DFT results

When AuOCl (R-3) is calculated with r²SCAN+D3(BJ), the theoretical largest eigenvalue gap in the neighborhood of the Fermi level is 1.271 eV and the theoretical energy of the lowest unoccupied state relative to the highest occupied state is 1.271 eV.
When a Ca dopant on a La site (Ca_La) in fergusonite lanthanum niobate (sublattice concentration 1/4) is calculated with PBEsol (remark: doubtful: the moment doesn't fit the electron count, so bands are partly filled on this k-mesh), the theoretical largest eigenvalue gap in the neighborhood of the Fermi level is 3.617 eV and the theoretical energy of the lowest unoccupied state relative to the highest occupied state is 0.000 eV. In the lab, LaNbO4 (C2/c) shows an optical gap of 4.35 eV (from a fit that allows for excitons, at an unstated temperature, by diffuse reflectance, on a powder).
We ran r2SCAN on Pt substituting for Zr in ZrO2 (P42/nmc) (1 in 16) and found that its theoretical largest eigenvalue gap in the neighborhood of the Fermi level is 2.700 eV and its theoretical energy of the lowest unoccupied state relative to the highest occupied state is 2.700 eV. Measurements on undoped ZrO2 (tetragonal, P42/nmc) find a band gap of 5.8 eV.
When S substituting for O in Rb3WO3F3 (R3) (1 in 9) is calculated with HSE06, the theoretical largest eigenvalue gap in the neighborhood of the Fermi level is 4.194 eV and the theoretical energy of the lowest unoccupied state relative to the highest occupied state is 4.194 eV.
We ran HSE06 on a neutral Te monovacancy (V_Te) (site 2 of 2) in Cd₅STe₄ (#119) (simulation box of 30 atoms) and found that its theoretical largest eigenvalue gap in the neighborhood of the Fermi level is 1.556 eV and its theoretical energy of the lowest unoccupied state relative to the highest occupied state is 1.556 eV.
When an I dopant on a Te site (I_Te) (4-fold site) in CsGdZnTe₃ (#63) (sublattice concentration 1/18) is calculated with HSE06, the theoretical largest eigenvalue gap in the neighborhood of the Fermi level is 1.748 eV, the total magnetization of the cell is 43 μ_B and the highest spin magnetic moment among all atomic sites is 6.922 μ_B. Measurements on undoped CsGdZnTe3 (orthorhombic, Cmcm) find a band gap of 2.12 eV (approximate).
We ran HSE06 on Se substituting for W in Ba3W2O9 (R-3c) (1 in 4) and found that its theoretical largest eigenvalue gap in the neighborhood of the Fermi level is 4.845 eV and its theoretical energy of the lowest unoccupied state relative to the highest occupied state is 4.845 eV.
We ran RS-DDH on a W dopant on a Te site (W_Te) in α-tellurium dioxide (sublattice concentration 1/8) (remark: doubtful) and found that its theoretical largest eigenvalue gap in the neighborhood of the Fermi level is 1.683 eV. When undoped TeO2 (α, P41212) is measured, the optical gap is 3.75 eV.
We ran PBEsol on a Ti dopant on a Si site (Ti_Si) in copper metasilicate (CuSiO₃) (#51) (with 25% titanium) (remark: not the ground state; doubtful: the pseudopotential, basis or grid may have caused an error) and found that its theoretical largest eigenvalue gap in the neighborhood of the Fermi level is 1.516 eV and its theoretical energy of the lowest unoccupied state relative to the highest occupied state is 1.516 eV. In experiments on undoped CuSiO3 (dehydrated dioptase, R-3), the band gap is 3.52 eV (powder, 300 K, UV-VIS reflectance).
We ran HSE06 on AgAsS (#62) and found that its theoretical largest eigenvalue gap in the neighborhood of the Fermi level is 0.666 eV and its theoretical energy of the lowest unoccupied state relative to the highest occupied state is 0.666 eV.
We ran HSE06 on Ga₂PSb (#1) and found that its theoretical largest eigenvalue gap in the neighborhood of the Fermi level is 0.829 eV and its theoretical energy of the lowest unoccupied state relative to the highest occupied state is 0.829 eV.
When P substituting for Bi (site 2 of 2) in GeBi4Te7 (P-3m1) (1 in 12) is calculated with r²SCAN+rVV10, the theoretical largest eigenvalue gap in the neighborhood of the Fermi level is 0.687 eV and the theoretical energy of the lowest unoccupied state relative to the highest occupied state is 0.687 eV. As measured, undoped GeBi4Te7 (P-3m1) has a band gap of 0.22 eV (0 K, intrinsic conductivity against temperature).
We ran DSH on a Na dopant on a K site (Na_K) (site 1 of 2) in K₃LaBr₆ (#148) (sublattice concentration 1/12) and found that its theoretical largest eigenvalue gap in the neighborhood of the Fermi level is 7.797 eV and its theoretical energy of the lowest unoccupied state relative to the highest occupied state is 7.797 eV.
We ran HSE06 on Se substituting for Te (3-fold site) in SnSb2Te4 (R-3m) (1 in 16) and found that its theoretical largest eigenvalue gap in the neighborhood of the Fermi level is 0.565 eV and its theoretical energy of the lowest unoccupied state relative to the highest occupied state is 0.565 eV.
We ran HSE06 on Sr3CaO4 (Cmmm) and found that its theoretical largest eigenvalue gap in the neighborhood of the Fermi level is 4.816 eV and its theoretical energy of the lowest unoccupied state relative to the highest occupied state is 4.816 eV.
When a B dopant on a N site (B_N) (site 2 of 2) in silver tricyanomethanide (AgC₄N₃) (#46) (with 5.56% boron) is calculated with GW (G0W0 from r²SCAN) (remark: doubtful), the theoretical largest eigenvalue gap in the neighborhood of the Fermi level is 2.795 eV.
We ran DSH on BaTiAs₂O₈ (#12) and found that its theoretical largest eigenvalue gap in the neighborhood of the Fermi level is 6.392 eV and its theoretical energy of the lowest unoccupied state relative to the highest occupied state is 6.392 eV.
We ran HSE06 on ilmenite-type calcium stannate and found that its theoretical largest eigenvalue gap in the neighborhood of the Fermi level is 4.850 eV and its theoretical energy of the lowest unoccupied state relative to the highest occupied state is 4.850 eV. In the lab, it shows a band gap of 4.4 eV (powder, optical absorption).
We ran TPSSh on a neutral Hf monovacancy (V_Hf) in Hf₂WIrO₈ (#65) (simulation box of 24 atoms) (remark: doubtful) and found that its theoretical largest eigenvalue gap in the neighborhood of the Fermi level is 0.615 eV.
We ran SCAN+rVV10 on an As dopant on a Bi site (As_Bi) in Hf₂Ni₂GaBi (#43) (sublattice concentration 1/4) and found that its theoretical largest eigenvalue gap in the neighborhood of the Fermi level is 0.492 eV and its theoretical energy of the lowest unoccupied state relative to the highest occupied state is 0.492 eV.
When SrLa₂SnO₆ (#148) is calculated with PBE0, the theoretical largest eigenvalue gap in the neighborhood of the Fermi level is 6.074 eV and the theoretical energy of the lowest unoccupied state relative to the highest occupied state is 6.074 eV.
We ran PBE0 on an As dopant on a P site (As_P) in Cs₂PtP₂ (#15) (sublattice concentration 1/12) and found that its theoretical largest eigenvalue gap in the neighborhood of the Fermi level is 2.127 eV and its theoretical energy of the lowest unoccupied state relative to the highest occupied state is 2.127 eV.
When an Y dopant on a Hf site (Y_Hf) in cubic hafnium(IV) nitride (sublattice concentration 1/12) is calculated with vdW-DF-C09, the theoretical largest eigenvalue gap in the neighborhood of the Fermi level is 1.041 eV and the theoretical energy of the lowest unoccupied state relative to the highest occupied state is 0.000 eV. As measured, undoped Hf3N4 (I-43d) has a band gap of 2.05 eV (soft X-ray absorption and emission spectroscopy).
We ran rev-vdW-DF2 on a Ga dopant on a Cd site (Ga_Cd) (site 1 of 3) in Cd₃HgZnS₅ (#1) (sublattice concentration 1/9) and found that its theoretical largest eigenvalue gap in the neighborhood of the Fermi level is 0.572 eV and its theoretical energy of the lowest unoccupied state relative to the highest occupied state is 0.000 eV.